1T-PtSe2 by PBE+D3(BJ) => atomic volume 19.8 Å³ per atom [experimental value: volume = 20.18 Å³/atom (diffraction)]
rhombohedral RuLaBa2O6 in R-3 by SevenNet-0 (machine-learned potential) => atomic volume 16.1 Å³ per atom [experimental value: RuLaBa2O6 (P-1): volume = 15.59 Å³/atom (diffraction)]
V5CN4 in R-3m, +2% biaxial strain in the (11-20) plane by r2SCAN meta-GGA => atomic volume 8.9 Å³ per atom
orthorhombic TaVGe4 in Pmc2_1, +1% [001] uniaxial strain by SevenNet-0 (machine-learned potential) => atomic volume 16.3 Å³ per atom
half-Heusler SnNiHf in F-43m by DFT (PBE) => atomic volume 19.1 Å³ per atom [experimental value: volume = 18.76 Å³/atom (diffraction)]
rhombohedral Pt3Fe2 in R-3m, -1.5% (0001) biaxial strain by DFT-LDA => atomic volume 13.5 Å³ per atom
ZrGeO4 in Cmmm by r2SCAN+D3(BJ) => atomic volume 11.0 Å³ per atom [experimental value: ZrGeO4 (I41/a): volume = 10.41 Å³/atom (diffraction)]
tetragonal TaAs in I4_1md by DFT (PBE) => atomic volume 17.8 Å³ per atom
NaMgF3 in Pnma, +1.5% biaxial strain in the (001) plane by r2SCAN meta-GGA => atomic volume 11.3 Å³ per atom [experimental value: unstrained NaMgF3 (Pnma): volume = 11.15 Å³/atom (4 K, diffraction)]
ZrTaC2 in R-3m, +1.2% uniaxial strain along [0001] by PET-OMat-S (machine-learned potential) => atomic volume 12.1 Å³ per atom
Hf2Zr3S10 in C2/m by DFT (PBE) => atomic volume 19.9 Å³ per atom
low quartz (SiO2), +1% (0001) biaxial strain by DFT (PBE) => atomic volume 13.2 Å³ per atom [experimental value: unstrained SiO2 (P3221): volume = 13.03 Å³/atom (diffraction)]
orthorhombic CoMnB2 in Pmn2_1 by DFT (PBE) => atomic volume 8.0 Å³ per atom
CdIn2SiO6 in P4/mmm, at 4 GPa by DFT (PBE) => atomic volume 11.9 Å³ per atom
HfS2 in I41/amd by PET-MAD-S 1.6 (machine-learned potential) => atomic volume 23.5 Å³ per atom
hexagonal WZrO2 in P-6, under an applied pressure of 8 GPa by MACE-MPA-0 (machine-learned potential) => atomic volume 12.0 Å³ per atom
orthorhombic Nb2AsP in Imm2, -0.75% (001) biaxial strain by PET-OMat-S (machine-learned potential) => atomic volume 16.9 Å³ per atom
tetragonal Cd2TeSe in P-4m2 by r2SCAN meta-GGA => atomic volume 31.9 Å³ per atom
tetragonal In4AgNi in I422, +0.5% (001) biaxial strain by r2SCAN meta-GGA => atomic volume 20.3 Å³ per atom
AgLiTa2S6 in Cmmm, at 6 GPa by rev-vdW-DF2 => atomic volume 18.8 Å³ per atom
Pd5CoSi2Ge in Amm2, -1% uniaxial strain along [100] by PET-OMat-S (machine-learned potential) => atomic volume 14.2 Å³ per atom
cubic GaCo12Dy in Fm-3c by DFT (PBE) => atomic volume 12.6 Å³ per atom
rhombohedral V3Na2Cl8 in R-3m by DFT (PBE) (remark: not the ground state) => atomic volume 23.8 Å³ per atom
rhombohedral Al5ScN6 in R32 by DFT (PBE) => atomic volume 10.5 Å³ per atom